First-principles data

Formula; Space group; System; Functional; Remark; Result; experiment
GaAl₄N₅; R3m; neutral Ga antisite on the Al site (GaAl) (site 4 of 4), 40-atom supercell, referenced to the pure elements; PBEsol; -; formation energy 1.75 eV; -
calcium magnesium silicide; Pnma; (001) face, 12.4 Å slab; PBE; -; ionization energy 2.64 eV; -
Cd₂AsPSe₆; R3; two-dimensional (2D) nanosheet, layer number N = 1; HSE06@PBE; doubtful; ionization energy 6.36 eV; -
WSSe; Cm; -; HSE06@PBE; -; calculated band gap 1.26 eV; WSSe (P3m1): optical gap 1.9 eV (film, 1 layer, 0 K, photoluminescence)
Hf3Rh3Si2Ge; P-6; -; r²SCAN; -; formation energy -1.05 eV/atom; -
chalcopyrite copper gallium diselenide; I-42d; (110) face, 8.0 Å slab; rev-vdW-DF2; -; electron affinity 4.22 eV; CuGaSe2 (I-42d): electron affinity 4 eV
hcp Cu; P63/mmc; (0001) surface, 12.3 Å film; r²SCAN; -; density of states within about 0.2 eV of the Fermi level 0.324 states/eV per atom; -
IrCuAl₂; P4/mmm; (110) face, 4.2 Å slab; PBEsol; -; work function 4.87 eV; -
Si₃GeSn₂; Imm2; (100) face, film thickness: 6.1 Å, termination: H; PBEsol; -; ionization energy 4.62 eV; -
palladium; Fm-3m; (111) face, 6.7 Å slab; WC; doubtful: it includes the strain energy of another functional's geometry; surface energy 1.71 J/m2; Pd (fcc, Fm-3m): mean surface energy 2.1 J/m²
InGa₄P₅; Imm2; (100) face, 4.0 Å slab; PBE; -; ionization energy 5.57 eV; -
HfNi2Si2; I4/mmm; (100) surface, 3.7 Å film; r²SCAN; doubtful: it includes the strain energy of another functional's geometry; surface energy 2.22 J/m2; -
GaAl₂Sb₃; P3m1; (11-20) face, 6.5 Å slab; PBE; doubtful; work function 4.63 eV; -
Ga₂AlAs₃; P3m1; Te-on-As substitution (TeAs) (next to 4 Ga), site fraction 1/12; PBE; doubtful; substitution energy 0.76 eV; -
Li₂Zn; R3m; (11-20) face, 10.0 Å slab; PBE; -; density of states within about 0.2 eV of the Fermi level 0.391 states/eV per atom; -
HZO; Pmma; neutral Li interstitial (Liᵢ), 24-atom supercell; HSE03; -; "calculated widest gap near the Fermi level 5.433 eV; calculated gap between filled and empty levels 0.000 eV"; -
Zr₂Sn₂S₅Se₃; -; two-dimensional (2D) nanosheet; HSE06; doubtful; electron affinity 6.04 eV; -
GaAl₅N₆; P31m; C-on-N substitution (CN) (site 1 of 3), site fraction 1/18; WC; -; "net spin moment of the cell 1 μB; largest spin moment on one atom 0.181 μB"; -
In₂GaAl₃P₆; Cm; -; PET-MAD-S 1.6 (machine-learned potential); -; bulk modulus 74 GPa; -
Mo₂SSe₃; P3m1; Nb-on-Mo substitution (NbMo) (next to 6 Se), 12.5% Nb-doped; PBE+D3(BJ); doubtful; "net spin moment of the cell 0.442 μB; largest spin moment on one atom 0.081 μB"; -
AuInSn2; -; (110) film, about 7 Å thick (on the ordered crystal's own axes), with Ag for the outermost In; WC; doubtful; work function 4.26 eV; -
Ge3Si2C; Cm; neutral Ge-on-Si antisite (next to 2 C), 36-atom cell; PBEsol; -; density of states within about 0.4 eV of the Fermi level 0.100 states/eV per atom; -
AuNiSn; I4/mmm; (001) face, 18.8 Å slab; PBEsol; -; density of states within about 0.2 eV of the Fermi level 0.690 states/eV per atom; -
LiMgPdSn-type MnFeCoSi; -; neutral Mn monovacancy (VMn), 32-atom supercell; PBEsol; -; "density of states within about 0.4 eV of the Fermi level 0.872 states/eV per atom; spin polarisation near the Fermi level 19.29 %; net spin moment of the cell 30.07 μB; largest spin moment on one atom 2.561 μB"; -